Computed values

[HSE06@PBE] rock salt lithium chloride(110) surface, film thickness 14.6 Å: ionization potential = 7.8 eV
[PBE+D3(BJ)] GaInSe3 in R3m, #160, 2D sheet, 1L nanosheet (remark: doubtful): ionization potential = 6.1 eV
[r²SCAN+rVV10] ordered Ga0.5Al0.5N, film with its surfaces parallel to the (11-20) planes, film thickness ~8 Å: ionization potential = 6.0 eV
[r2SCAN] ZnO (zinc(II) oxide), (10-10) face, film thickness 14.2 Å: ionization potential = 5.9 eV [observed: ionisation energy 8 eV ((10-10) face)]
[PBEsol] InSb (indium(III) antimonide), (110) face, film thickness 11.5 Å: ionization potential = 4.5 eV [observed: ionisation energy 4.77 eV (single crystal, (110) face, 300 K, p-type, 5e14 cm-3, photoelectric emission)]
[LDA] NaCl (table salt), (001) face, film thickness 8.4 Å: ionization potential = 6.6 eV [observed: NaCl (Fm-3m): ionisation energy 9 eV]
[PBE+D3(BJ)] LuF3 (lutetium trifluoride) in P-3m1, #164, (10-10) face, film thickness 9.9 Å: ionization potential = 8.7 eV
[r2SCAN] CdZn2S2Se in I-4m2, (100) surface, 4.0 Å film: ionization potential = 6.0 eV
[PBEsol] TiTl2F6(11-20) surface in P-3m1, #164, film thickness 11.8 Å: ionization potential = 7.6 eV
[B3LYP] wolframite-type scandium tantalate(010) surface in P2/c, #13, film thickness 5.7 Å: ionization potential = 8.5 eV
[WC] HgMgSeTe(11-20) surface in R3m, #160, film thickness 4.4 Å: ionization potential = 5.7 eV
[r²SCAN+D4] stishovite (silicon dioxide) in P4_2/mnm, #136, (001) face, film thickness 6.7 Å: ionization potential = 7.3 eV [observed: SiO2 (amorphous): ionisation energy 9.4 eV]
[PBE] PtFeSi2(001) surface in P2_1, #4, film thickness 4.7 Å (remark: doubtful): ionization potential = 5.1 eV
[PBE] BiBe2I(11-20) surface in P3m1, #156, film thickness 4.1 Å (remark: doubtful: the cells may differ in a second way, such as a distortion that only some of them made, so their differences needn't come from the stated change): ionization potential = 5.2 eV
[PBE] InN (indium(III) nitride), (10-10) face, film thickness 6.1 Å: ionization potential = 5.1 eV
[HSE06@PBE] δ-gallium(II) selenide in P6_3mc, #186, 2D sheet, 1L nanosheet: ionization potential = 6.3 eV [observed: GaSe (phase not stated): ionisation energy 5.4 eV]
[LDA] beta-GaS in P63/mmc, sheet, 2 layers: ionization potential = 6.1 eV [observed: GaS (P63/mmc): ionisation energy 6.5 eV (ultraviolet photoemission in ultrahigh vacuum)]
[HSE06] Li2HOI(001) surface in Pnma, #62, film thickness 13.2 Å: ionization potential = 6.5 eV
[HSE06@PBE] SnGeO4 in P21/c, (001) surface, 9.9 Å film: ionization potential = 8.9 eV
[PBEsol] Zn5S3Te2 in C2, (100) surface, 8.9 Å film: ionization potential = 5.4 eV
[PBEsol] CuPt-ordered InAs0.5Sb0.5(11-20) surface in R3m, #160, film thickness 8.9 Å: ionization potential = 4.7 eV
[PBE] In2SeS, sheet (remark: doubtful): ionization potential = 6.1 eV
[PW91] ordered Sn0.5Si0.5O2(001) surface in P-42_1m, #113, film thickness 11.9 Å: ionization potential = 5.2 eV
[r2SCAN] ZrHfP2ICl, 2D sheet: ionization potential = 5.8 eV
[PBEsol] YF3 (yttrium trifluoride) in P-3m1, #164, (10-10) face, film thickness 17.0 Å: ionization potential = 9.0 eV
[PBE] GaAlIn3As5(010) surface in Cm, #8, film thickness 8.4 Å: ionization potential = 5.0 eV
[HSE06@PBE] Al2InPAs2(100) surface in I-4m2, #119, film thickness 8.1 Å: ionization potential = 5.6 eV
[HSE06@PBE] ZrHf2Se4S2, 2D sheet: ionization potential = 6.1 eV
[r²SCAN+D3(BJ)] HgPbTe2 in P3m1, #156, 2D sheet, 1L nanosheet: ionization potential = 5.4 eV
[r²SCAN+D3(BJ)-ATM] ordered GaTe0.5Se0.5 in R3m, #160, 2D sheet, 1L nanosheet (remark: doubtful): ionization potential = 5.4 eV
[LDA] SnSSe in C2/m, #12, 2D sheet, 2-layer: ionization potential = 6.3 eV
[LDA] GaInAsSb(11-20) surface in R3m, #160, film thickness 4.3 Å: ionization potential = 5.2 eV